Compound; Space group; System; measured; Theory; Remark; Result
HgCd₃Te₄; #215; -; -; PET-OMAD-S (machine-learned potential); -; volume 34.4 Å³/atom
Mo6NiS8; R-3; at 4 GPa; -; DFT-LDA; -; net moment 0.00 μB/atom
GST-225; #2; P1̄-type order, 50% pairs of dissimilar atoms; Ge2Sb2Te5 (amorphous): optical gap 0.7 eV (Tauc gap, r = 2, approximate, Tauc plot); r2SCAN+rVV10; -; calculated band gap 0.26 eV
Cs3HI2; P4/mmm; -; -; DFT-LDA; -; calculated band gap 2.76 eV
wurtzite AlSb; P63mc; -; AlSb (zincblende, F-43m): formation enthalpy -50.2 kJ/mol (300 K); PET-OMAD-S (machine-learned potential); -; energy of formation -0.11 eV/atom
IrCoSc₂O₆; #12; -; -; DFT-LDA; -; calculated band gap 0.19 eV
LaSc₃B; #221; at the lattice parameters of Sc₃LaN; -; DFT-LDA; -; lowest optical phonon at the zone centre (negative if imaginary) 21.37 cm⁻¹
Mo₂W₂S₃Se₅; #156; biaxially strained by +1.6% in the (0001) plane; -; GFN1-xTB (tight binding); -; "energy relative to the unstrained cell 5.382 meV/atom; mean in-plane stress, positive in tension 2.855 GPa"
VBiTe₃; -; 2D sheet, at the lattice parameters of BiSbTe₃; -; DFT-LDA; -; largest spin moment on one atom 2.038 μB
BiTaO4; I41/amd; -; BiTaO4 (P-1): band gap 3.06 eV (powder, UV-vis diffuse reflectance); DFT (PBEsol); -; calculated smallest direct gap 3.244 eV
sidorenkite (MnNa₃CPO₇); -; +1.6% uniaxial deformation along [010], cell otherwise fixed; -; mBJ; -; net moment 0.38 μB/atom
Ru₂Ta₄N₃; #12; biaxially strained by +1.5% in the (001) plane; -; r2SCAN meta-GGA; -; "density of states within about 0.2 eV of the Fermi level 0.533 states/eV per atom; energy relative to the unstrained cell 6.784 meV/atom; mean in-plane stress, positive in tension 5.988 GPa"
CrTiRu2O8; P2/m; -; -; LAK; doubtful; density of states within about 0.4 eV of the Fermi level 0.642 states/eV per atom
ZrRbCsF₆; #164; +1.5% uniaxial deformation along [11̄00], cell otherwise fixed; -; rSCAN; -; calculated smallest direct gap 7.653 eV
FeNi; #47; -; FeNi (P4/mmm): volume 11.49 Å³/atom (diffraction); MEAM (force field); -; volume 11.5 Å³/atom
GeSi₄; #8; biaxially strained by -1% in the (100) plane; -; GFN1-xTB (tight binding); -; calculated smallest direct gap 0.790 eV